When MgSc2S4 (Fd-3m) (initial space group I-42d) is calculated with LDA, the calculated electronic band gap is 1.34 eV. Measurements on it find a band gap of 3.0 eV (powder, 300 K, optical). We ran PBE on GeSi7 (I-42m) (-1.5% biaxial strain in the (001) plane, other dimensions held) and found that its mean nearest-neighbour (NN) spacing is 2.353 Å, its shortest Ge–X distance (X in the first shell) is 2.398 Å and its longest Ge–neighbour distance in the first coordination sphere is 2.398 Å.